{"compound": "NaRuP", "space_group": "P4/nmm", "system": "no spin", "method": "DFT (r2SCAN)", "modulus of rigidity [GPa]": 44, "E [GPa]": 111}
{"compound": "BaMg2Ag2", "space_group": "I4/mmm", "method": "DFT-PBE", "formation energy per atom [eV atom⁻¹]": -0.19}
{"compound": "Rb3Co2O5", "space_group": "P1", "method": "r2SCAN+U", "mass per unit volume [g/cm^3]": 4.23, "E_hull (compound itself excluded from the hull) [meV per atom]": 41}
{"compound": "KNaMo6Se6", "space_group": "P-6", "method": "hybrid DFT (HSE06)", "computed E_gap [eV]": 0.00}
{"compound": "YAuTe2", "space_group": "Pnnm", "method": "r2SCAN+rVV10", "formation energy per atom [eV atom⁻¹]": -0.98}
{"compound": "Mg4SnP4", "space_group": "P-43m", "method": "DFT (r2SCAN)", "cell volume per atom [Å^3/atom]": 23.1}
{"compound": "orthorhombic CeVO3", "method": "DFT-PBE", "mass per unit volume [g/cm^3]": 6.62, "E_hull (compound itself excluded from the hull) [meV per atom]": -1, "crystal binding energy relative to isolated atoms [eV atom⁻¹]": 6.69, "total DOS at the Fermi energy [per eV per atom]": 0.75, "observed": "density = 6.69 g/cm³ (perovskite, from unit-cell volume)"}
{"compound": "PoTe", "space_group": "Fm-3m", "method": "r2SCAN+rVV10", "mass per unit volume [g/cm^3]": 8.16, "E_hull (compound itself excluded from the hull) [meV per atom]": 34, "crystal binding energy relative to isolated atoms [eV atom⁻¹]": 2.43, "total DOS at the Fermi energy [per eV per atom]": 0.55}
{"compound": "BaPt3B2", "space_group": "P6/mmm", "method": "DFT (r2SCAN)", "mass per unit volume [g/cm^3]": 13.61, "crystal binding energy relative to isolated atoms [eV atom⁻¹]": 5.67, "total DOS at the Fermi energy [per eV per atom]": 0.347}
{"compound": "Eu3BPO7", "space_group": "Cm", "method": "a learned potential, which relaxed it where DFT didn't", "MLIP equilibrium volume V0 [Å^3/atom]": 13.62, "MLIP formation energy of the MLIP-relaxed structure [eV atom⁻¹]": -3.199, "MLIP E_hull (MLIP-relaxed structure) [meV per atom]": 42}
{"compound": "KFeO2", "space_group": "Ima2", "method": "DFT (r2SCAN)", "formation energy per atom [eV atom⁻¹]": -1.78, "observed": "KFeO2 (Pbca): formation enthalpy = -691 kJ/mol, or -1.79 eV/atom (298 K, thermochemical tables)"}
{"compound": "MnNiP", "space_group": "P-62m", "method": "DFT (r2SCAN)", "mass per unit volume [g/cm^3]": 6.79, "E_hull (compound itself excluded from the hull) [meV per atom]": -55, "crystal binding energy relative to isolated atoms [eV atom⁻¹]": 4.39, "total DOS at the Fermi energy [per eV per atom]": 0.26}